{"formula": "β-gallium monoselenide", "sg": "P63/mmc", "xc": "HSE06", "theoretical band gap [eV]": 1.7, "observed": "band gap = 2.0 eV"}
{"formula": "Ni9Sb2Si", "sg": "P4/mmm", "xc": "r²SCAN", "shear modulus [GPa]": 82, "Young's modulus [GPa]": 217}